Computed values

- Ti4B2N (C2/m): PBEsol bulk modulus 202 GPa
- monoclinic ZnGa₂Se₄ (P2₁/m, monoclinic): r2SCAN+rVV10 bulk modulus 42 GPa; vs experiment: ZnGa2Se4 (defect stannite, I-42m): bulk modulus 47 GPa (powder, 300 K, high-pressure X-ray diffraction)
- tetragonal GaO (P4₂/m, tetragonal): r2SCAN+rVV10 bulk modulus 90 GPa
- triclinic YV₆S₈ (P1, triclinic): r2SCAN bulk modulus 68 GPa
- orthorhombic NbVS₄ (Pmmn, orthorhombic): r2SCAN+rVV10 bulk modulus 47 GPa
- NaMnNbO3 (P3m1): r2SCAN+U bulk modulus 142 GPa
- HfTiN (Cmmm): r2SCAN bulk modulus 208 GPa
- monoclinic Be₈Ni₈Cr₁₄UO₄₀ (P2/m, monoclinic): r2SCAN bulk modulus 193 GPa
- tetragonal Ca₂LuY₂Co₅C₅ (P4̄m2, tetragonal): r2SCAN bulk modulus 114 GPa
- cubic CsRe₄O₁₂ (Im3̄m, cubic): r2SCAN bulk modulus 245 GPa
- tetragonal FeTaO₄ (I4₁md, tetragonal): r2SCAN+U bulk modulus 222 GPa
- orthorhombic CrB: r2SCAN bulk modulus 285 GPa; vs experiment: bulk modulus 269 GPa (powder, X-ray diffraction under hydrostatic compression)
- tetragonal MgSn₂As₂ (I4₁/amd, tetragonal): r2SCAN+rVV10 bulk modulus 51 GPa
- SmGdCrNiSi4 (Pmmn): r2SCAN bulk modulus 112 GPa
- BaZrN2 (I-42d): r2SCAN bulk modulus 86 GPa
- monoclinic Y₂Rh₃AuHg₂ (Pm, monoclinic): r2SCAN+rVV10 bulk modulus 136 GPa
- LaTh3Cr8Si8 (P4/mmm): PBEsol bulk modulus 126 GPa
- NaMg5Ni2O8 (Immm): r2SCAN+U bulk modulus 165 GPa
- monoclinic La₆Cr₆O₁₇ (C2, monoclinic): r2SCAN+U bulk modulus 168 GPa
- rhombohedral Li₃Cu₃Ni₂O₈ (R3̄m, rhombohedral): r2SCAN+U bulk modulus 155 GPa
- SrC2 (P2): r2SCAN bulk modulus 64 GPa
- monoclinic GaPO₄ (P2₁, monoclinic): r2SCAN bulk modulus 20 GPa
- Fe5Ga3 (I4/mmm): r2SCAN bulk modulus 144 GPa
- tetragonal MgB₂O₄ (I422, tetragonal): r2SCAN bulk modulus 139 GPa
- hexagonal LiNi (P6̄m2, hexagonal): PBEsol bulk modulus 96 GPa
- hexagonal Ti₃Mn₃Ge₂Si (P6̄2m, hexagonal): r2SCAN bulk modulus 120 GPa
- cubic Ti₄Mn₂O (Fd3̄m, cubic), spin-restricted: r2SCAN bulk modulus 197 GPa
- orthorhombic Ti₇Mn₂Cu₃O₂ (Imma, orthorhombic): r2SCAN bulk modulus 151 GPa
- monoclinic LiTiO₂ (C2/m, monoclinic): PBEsol bulk modulus 170 GPa
- rhombohedral NaCd₂InS₄ (R32, rhombohedral): r2SCAN+rVV10 bulk modulus 24 GPa
- Mn2SiTe4 (P-4m2): r2SCAN+rVV10 bulk modulus 22 GPa
- tetragonal MnFeB (P4/mbm, tetragonal): r2SCAN bulk modulus 175 GPa